Simulation summary

| crystal | space group | case | experiment | method | remark | result |
|---|---|---|---|---|---|---|
| Ba3Ti2SnO9 | Cmm2 | - | - | RPBE | - | me* 1.31 m_e |
| HgV2P4O14 | P-1 | -3% biaxial strain in the (010) plane | - | AM05 | - | net spin moment 0.14 μ_B/atom |
| VB | Fm-3m | - | - | r2SCAN | - | D(EF) 0.216 states/eV per atom; average vF 4.461 10⁵ m/s |
| AuZr2 | I4/mmm | cell parameters taken from CuZr2 | - | RPBE | doubtful | DOS near EF (about ±0.2 eV) 0.485 states/eV per atom |
| RuFe2Ni | P4/mmm | at 10 GPa | - | PBE | - | lattice constant a 2.981 Å; c-axis lattice parameter 5.212 Å; density 9.732 g/cm^3; mean nearest-neighbour distance 2.452 Å; d_min(Ni–first shell) 2.431 Å; longest Ni bond length in the first coordination shell 2.981 Å |
| Ba2VNbO6 | P4/mmm | -0.75% uniaxial strain along [001] | - | MS2 | - | net spin moment 0.18 μ_B/atom |
| GdCo2Si2 | I4/mmm | -1.2% uniaxial strain parallel to [001] | unstrained GdCo2Si2 (tetragonal ThCr2Si2 type, I4/mmm): a = 3.911, c = 9.803 Å (powder X-ray diffraction) | PBE | - | lattice constant a 3.909 Å; c-axis lattice parameter 9.692 Å; density 7.431 g/cm^3; mean nearest-neighbour distance 2.429 Å; d_min(Gd–first shell) 3.035 Å; longest Gd bond length in the first coordination shell 3.113 Å |
| beta-quartz SiO2 | - | - | SiO2 (phase not stated): band gap = 9.0 eV (indirect) | HSE06@PBE | - | computed band gap 7.53 eV |
| TiSnSi2O8 | P3 | at 3 GPa | - | WC | - | computed minimum direct energy gap 3.703 eV |
| Pb8S2Se3Te3 | Pmm2 | +1% uniaxial strain along [001] | - | SevenNet-l3i5 (machine-learned potential) | - | elastic strain energy 0.490 meV per atom; uniaxial stress (tension positive) 0.478 GPa |
| CoNi2CuAl4 | Pmmm | -1.5% uniaxial strain parallel to [001] | - | PBEsol | - | cell volume per atom 11.8 Å³ per atom |
| PtNiSe2 | R3m | on the lattice of PtNiTe2 | - | PBE+D3(BJ) | - | mean nearest-neighbour distance 2.451 Å; average distance from the Se site to its 3 nearest neighbors 2.451 Å |